SrNb2O6 (space group C2/m) was studied in r2SCAN, where its average volume per atom equals 14.7 Å³ per atom. When SrNb2O6 (P21/c) is measured, the volume is 13.18 Å³/atom (diffraction).
Mo3WS8 (space group P-6m2) was studied in LDA, where its average volume per atom equals 16.9 Å³ per atom.
wurtzite BeO (space group P63mc) was studied in PBEsol, where its average volume per atom equals 6.9 Å³ per atom. As measured, it has a volume of 6.90 Å³/atom (diffraction).
CaWO4 (calcium wolframate) (space group P2/c) (+1.6% (100) biaxial strain) was studied in PET-MAD-S 1.6 (machine-learned potential), where its average volume per atom equals 12.9 Å³ per atom. As measured, unstrained CaWO4 (I41/a) has a volume of 13.03 Å³/atom (diffraction).
ZnLi2Ba3 (space group P4/mmm) was studied in AM05, where its average volume per atom equals 35.8 Å³ per atom.
Within r2SCAN, AgSr2P (space group R-3m) is found to have an average volume per atom of 33.0 Å³ per atom.
Sb6WO12 (space group R-3) was studied in MACE-MPA-0 (machine-learned potential), where its average volume per atom equals 17.5 Å³ per atom.
Within PBEsol, NiRh2CoLa2 (space group C2/m) is found to have an average volume per atom of 16.8 Å³ per atom.
Within N12, CoEuGe3 (space group I4mm) is found to have an average volume per atom of 17.4 Å³ per atom.
Within rVV10, Al4TeSeS2 (space group R3m) is found to have an average volume per atom of 25.5 Å³ per atom.
Zn3BeS4 (space group P-43m) was studied in r²SCAN+D4, where its average volume per atom equals 18.0 Å³ per atom.
TiZrSe2Te2 (space group P3m1) was studied in LDA, where its average volume per atom equals 24.0 Å³ per atom.
Within HSE06, LaPtSi (space group I41md) (-1% biaxial strain in the (001) plane) is found to have an average volume per atom of 21.8 Å³ per atom.
Zn6Ag2B (space group Fm-3m) was studied in r2SCAN, where its average volume per atom equals 14.5 Å³ per atom.
W6Nb4MoTa (space group I4/mmm) was studied in HISS+SOC, where its average volume per atom equals 16.4 Å³ per atom.
Within MACE-MPA-0 (machine-learned potential), Cu2Ca2PAs (space group P-6m2) (under uniaxial strain of -1.6% in the [1-100] direction) is found to have an average volume per atom of 19.4 Å³ per atom.
Within MACE-MPA-0 (machine-learned potential), Sc4As3Te (space group Cmmm) is found to have an average volume per atom of 21.8 Å³ per atom.
Within vdW-DF3-opt2, Zn6CuPd2 (space group P-62m) is found to have an average volume per atom of 13.9 Å³ per atom.
In4P3Sb (space group Amm2) (-0.75% biaxial strain in the (100) plane) was studied in GFN1-xTB (tight binding), where its average volume per atom equals 28.0 Å³ per atom.
Within PBEsol, Hg4Cd2Te3SSe2 (space group P1) is found to have an average volume per atom of 30.7 Å³ per atom.
Within GFN1-xTB (tight binding), Pb2SeTe (space group R-3m) (-1.5% biaxial strain in the (0001) plane) is found to have an average volume per atom of 27.7 Å³ per atom.
HP-Bi2O3 (space group P31c) (+1.6% biaxial strain in the (10-10) plane) was studied in LDA, where its average volume per atom equals 15.6 Å³ per atom. Measurements on unstrained Bi2O3 (P-421c) find a volume of 16.91 Å³/atom (diffraction).
SnPbS2 (space group Amm2) was studied in r²SCAN+rVV10, where its average volume per atom equals 24.7 Å³ per atom.
MgSc2Pd3 (space group P4/mmm) (at 10 GPa) was studied in MACE-MPA-0 (machine-learned potential), where its average volume per atom equals 16.1 Å³ per atom.